First-principles data

DFT (LDA) predicts that Na2PbBr4 (space group Cmmm) has a computed smallest direct gap of 3.165 eV. r2SCAN+D3(BJ)-ATM gives Sc4In2GaN7 (space group R3m) a volume of 11.4 Å³/atom. DFT-r2SCAN gives Mg2CdZnSe2S2 (space group Cm) an average bond length from Se to its 4 closest atoms of 2.555 Å and an average bond length from S to its 4 closest atoms of 2.463 Å. PBEsol+U predicts that VInF3 (space group Pm-3m) ((111) in-plane biaxial strain of -3%) has a maximum atom-resolved spin moment of 2.718 Bohr magnetons, an energy difference ΔE with respect to the unstrained lattice of 6.398 meV/atom and an average in-plane stress (tensile positive) of -2.284 GPa. DFT-PBEsol predicts that HgSnBi2 (space group I-42d) (remark: without LO-TO splitting) has a highest phonon wavenumber at q = 0 (without LO–TO splitting) of 144 cm^-1. DFT-HSE06 gives CoPtF6 (space group R-3) ((10-10) in-plane biaxial strain of +0.8%) a lattice parameter c of 13.74 Å, a ρ of 5.813 g/cm^3, an avg. NN distance r_NN of 1.948 Å, a shortest bond length from Co to its first coordination sphere of 2.037 Å, a maximum first-shell Co–neighbour separation r_max of 2.043 Å and a perpendicular strain ε_⊥ along the (10-10) normal of -0.648 %. In the lab, unstrained CoPtF6 (LiSbF6 type, R-3) shows a = 5, c = 13.82 Å (powder) and a density of 6.09 g/cm³ (powder). DFT-r2SCAN gives Pb2CdSe2Te (space group P3m1) an enthalpy of formation of -0.59 eV/atom. HSE06+D3(BJ) predicts that AgAsCO (space group P21/m) has a volume of 20.4 Å³/atom. r2SCAN+SOC predicts that MgMo2O4 (space group Fd-3m) has a DOS near E_F (about ±0.4 eV) of 0.475 states/eV per atom. GLLB-SC predicts that SrSnCl6 (space group Fm-3m) has a computed smallest direct gap of 4.554 eV. r2SCAN+SOC predicts that Mg2SiSe4 (space group I-42m) (remark: doubtful) has an electron effective mass of 0.90 m0. DFT-r2SCAN predicts that CsCl-type strontia has a volume of 15.0 Å³/atom. In the lab, SrO (Fm-3m) shows a volume of 17.01 Å³/atom (diffraction).